Calculated properties

evGW0@PBEsol gives MgCd2SeTe2 (space group Cm) (at 2 GPa) a computed band-gap energy of 2.06 eV.
GW (G0W0@r2SCAN) predicts that Sb2BiPTe2Se4 (space group Cm) has a computed band-gap energy of 0.71 eV.
GFN1-xTB (tight binding) predicts that B3NP2 (space group Imm2, #44) (ε = +3% along [010], all other strain components zero) has an elastic strain energy of 12.75 meV/atom and a uniaxial normal stress (compression negative) of 13.48 GPa.
r2SCAN+SOC predicts that TiSc2N3 (space group Immm, #71) (same cell size and shape as Sc2ZrN3) has a density of states within about 0.2 eV of the Fermi energy of 0.278 states/eV per atom.
DFT (r2SCAN) gives Li7Co (space group I4/mmm, #139) a magnetic moment per atom of 0.21 μ_B/atom.
PET-OMat-S (machine-learned potential) gives GaLiNa2I4 (space group I4/mmm, #139) a C44 of 7.30 GPa, a frequency of the highest optical mode at Γ in the computed cell of 192.4 cm-1, a Poisson's ratio (Voigt–Reuss–Hill average) of 0.267, a longitudinal sound velocity v_l (polycrystalline) of 2.685 km s⁻¹, a transverse elastic wave velocity in the polycrystal of 1.515 km s⁻¹ and a Debye temperature derived from elastic moduli of 155.2 K.
MACE-MPA-0 (machine-learned potential) predicts that SrPbS2O8 (space group P-3m1) has a formation enthalpy of -1.95 eV/atom.
rVV10 gives ZnPbSSe (space group P6_3mc, #186) (at a pressure of 1 GPa) a volume per atom of 25.8 Å^3/atom.
DFT-LDA gives strontium nitride fluoride (space group R-3m, #166) a total (electronic + ionic) dielectric constant of 23.3.
In experiments on VNi2Ga (Fm-3m), the volume is 12.23 Å³/atom (diffraction). DFT (r2SCAN) predicts that VNi2Ga (space group Fm-3m) has a volume per atom of 11.9 Å^3/atom.
hybrid DFT (HSE06) gives Ni4CaS8 (space group R-3m, #166) a density of states within about 0.4 eV of the Fermi energy of 0.595 states/eV per atom.
HISS gives SnCdAg2S4 (space group Pm, #6) a volume per atom of 24.9 Å^3/atom.
DFT (PBEsol) predicts that Zn3Sn2Te5 (space group C2/m) has a density of states within about 0.2 eV of the Fermi energy of 0.250 states/eV per atom.
Experiment gives unstrained CdTe (F-43m) a volume of 34.01 Å³/atom (diffraction). optB88-vdW predicts that wurtzite CdTe (space group P63mc) (+1% uniaxial strain along [0001]) has a volume per atom of 36.7 Å^3/atom.
hybrid DFT (HSE06) gives Al2InNP2 (space group I-4m2, #119) (under +2.25% shear between [100] and [001]) a computed lowest direct bandgap of 1.057 eV.
hybrid DFT (HSE06) predicts that Ta2TiC3 (space group Immm, #71) (same cell size and shape as HfTa2C3) has a computed band-gap energy of 0.00 eV.
hybrid DFT (HSE06) predicts that In2CdZnMg2 (space group P-4m2, #115) has a volume per atom of 23.8 Å^3/atom.
WC predicts that K2SrSnS4 (space group I-42m) has a CBM effective mass of 0.37 mₑ.
DFT-LDA predicts that Ag2InScSe3S (space group P1) (remark: doubtful) has a direction-averaged hole mass m_h (harmonic mean) of 0.728 mₑ.
r2SCAN+D3(BJ) predicts that SnZn2SiP4 (space group I-4, #82) has a CBM effective mass of 0.40 mₑ.
rev-vdW-DF2 gives Tl2ZnSiP4 (space group I-42m, #121) a Debye temperature derived from elastic moduli of 283.9 K.
v2-sregTM gives tungsten diarsenide (space group P6_422, #181) a density of states within about 0.2 eV of the Fermi energy of 0.470 states/eV per atom.
In experiments on C (R-3m) at ambient pressure, the volume is 8.74 Å³/atom (diffraction). GFN1-xTB (tight binding) predicts that rhombohedral graphite (carbon) (space group R-3m, #166) (at a pressure of 4.5 GPa) has a volume per atom of 7.7 Å^3/atom.
TPSSh predicts that BiCs4AsSb4 (space group Fmm2, #42) (same cell size and shape as Fr4BiAsSb4) has a computed band-gap energy of 0.81 eV.